Simulation summary

intermetallic PtZn2In (space group I-4m2) (lattice parameters set to PtAu2In values) was studied in DFT-r2SCAN, where its mean distance to the nearest neighbour equals 2.885 Å and its mean distance from the Zn site to its 12 nearest neighbours equals 2.915 Å. Within revM06, SrLaPSe (space group R3m) (+0.8% biaxial strain in the (0001) plane) is found to have a calculated smallest direct gap of 3.313 eV. Within MS2, 3C-Ag is found to have a density of states within about 0.4 eV of the Fermi level of 0.261 states/eV per atom, a Drude plasma energy (mean over directions) of 9.209 eV and a resistivity times mean free path, ρλ (mean over directions) of 8.391 10⁻¹⁶ Ω m². Measurements on Ag (Fm-3m) find a plasma energy of 9 eV (approximate, Drude plasma energy). TaNi (space group Cmcm) was studied in DFT-r2SCAN, where its density equals 13.93 g/cm³, its mean distance to the nearest neighbour equals 2.499 Å, its lattice constant a equals 3.036 Å, its lattice constant b equals 9.674 Å, its lattice constant c equals 3.890 Å and its mean distance from the Ni site to its 11 nearest neighbours equals 2.652 Å. Within r2SCAN+D3(BJ), AgGeSeS2 (space group C2/m) (+3% biaxial strain in the (001) plane) is found to have a lattice constant a of 13.51 Å, a lattice constant b of 3.647 Å, a lattice constant c of 9.618 Å, a density of 4.553 g/cm³, a mean distance to the nearest neighbour of 2.311 Å and a shortest distance from Ag to its first shell of neighbours of 2.496 Å. Within DFT-r2SCAN, CuNiP (space group F-43m) is found to have a density of states within about 0.2 eV of the Fermi level of 0.550 states/eV per atom, a mean Fermi velocity of 6.727 10⁵ m/s, a shear modulus (Hill average) of 60.78 GPa, a Young's modulus (Hill average) of 162.0 GPa, an elastic constant C11 of 228.9 GPa and an elastic constant C12 of 127.9 GPa. the vanadium gallium oxide VGaO3 (space group R-3) (lattice parameters set to VAlO3 values) was studied in DFT-HSE06, where its largest spin moment on one atom equals 1.610 μB. Within GAM, YVO4 (space group I41/amd) is found to have a calculated band gap of 2.77 eV. As measured, it has a band gap of 3.8 eV (zircon, single crystal, optical absorption and reflectance). Cd6TeS5 (space group P1) was studied in DFT-r2SCAN, where its highest zone-centre vibration of the computed cell equals 310.4 cm⁻¹ and its energy of mixing from CdTe and CdS in the P3121 structure equals 27.16 meV/atom. Within PET-MAD-S 1.6 (machine-learned potential), Pd7In (space group I4/mmm) (+3% uniaxial strain along [100]) is found to have a volume of 15.5 Å³ per atom. Within PET-OMAD-S (machine-learned potential), LiCa2NTe (space group P4/mmm) is found to have a shear modulus (Hill average) of 45.45 GPa, a Young's modulus (Hill average) of 107.2 GPa, an elastic constant C11 of 129.8 GPa, an elastic constant C12 of 20.50 GPa, an elastic constant C13 of 32.08 GPa and an elastic constant C33 of 81.02 GPa. TaNbAsP (space group Pmm2) was studied in DFT-HSE06, where its formation energy equals -0.97 eV per atom.